Simulation summary

| Formula | Space group | Case | lab value | Method | Result |
|---|---|---|---|---|---|
| Ga3As2Sb | I-4m2 | - | - | PBEsol+D3 | ΔHf -0.22 eV per atom |
| PbZnI4 | P3m1 | biaxially strained by +2.4% in the (0001) plane, cell otherwise fixed | - | HSE06@PBE | calculated minimum direct band gap 2.510 eV |
| Nb3WS4Se4 | - | 2D slab, uniaxial strain of +2% in the sheet plane, transverse to the shortest primitive vector | - | PBE | calculated band gap 0.00 eV |
| hexagonal Li3Sb | P6_3/mmc | - | Li3Sb (Fm-3m): smallest direct gap 3.1 eV (film, optical) | r2SCAN | calculated minimum direct band gap 2.352 eV |
| ordered InSe0.5S0.5 | P-6m2 | - | - | PBE+D3(BJ) | me* 0.10 mₑ |
| SnO2 | P6_322 | - | SnO2 (rutile, P42/mnm): band gap 3.7 eV | PBEsol | calculated minimum direct band gap 2.137 eV |
| InAl2P3 | P3m1 | -1.2% biaxial strain in the (0001) plane | - | PBEsol | calculated band gap 1.04 eV |
| In2Ga2Sb3As | R3m | - | - | PET-OMat-S (machine-learned potential) | average volume per atom 31.5 Å3/atom |
| PdAg | P-6m2 | using the AuAg cell parameters | - | LDA | electronic density of states at the Fermi level N(EF) 0.521 states/eV per atom; average Fermi velocity 6.121 10⁵ m/s |
| HfSn2SiO8 | Pmmm | +2% isotropic strain within the (001) plane | - | PBEsol | direction-averaged hole mass mh (harmonic mean) 1.986 mₑ; strain-induced change in total energy 15.40 meV atom⁻¹; mean in-plane normal stress in the tension-positive convention 10.89 GPa |
| Nb2O5 | I4/mmm | - | Nb2O5 (orthorhombic T-phase, Pbam): band gap 3.42 eV (powder, UV-vis spectroscopy) | HSE06@PBE | calculated minimum direct band gap 2.918 eV |
| ScSbSe2Te | R3m | +1.6% biaxial strain in the (0001) plane, other dimensions held | - | PBE+D3(BJ) | avg. NN distance rNN 2.832 Å; distance from selenium to the closest atom in its first coordination shell 2.652 Å; distance from selenium to the furthest atom in its first coordination sphere 2.984 Å |
| ZrPd4AuZn2 | R-3m | at 10 GPa | - | PBE | average volume per atom 15.2 Å3/atom |
| SnGeSi2O8 | P2/m | -2.4% biaxial strain in the (001) plane | - | rigid-ion Morse (force field) | strain-induced change in total energy 16.64 meV atom⁻¹; mean in-plane normal stress in the tension-positive convention -12.02 GPa |
| LuNiSn | Pnma | - | - | PBE | net magnetic moment μ 0.00 μ_B/atom |
| ordered Cd0.75Hg0.25Te | P-43m | under 8 GPa pressure | - | PBEsol | average volume per atom 30.0 Å3/atom |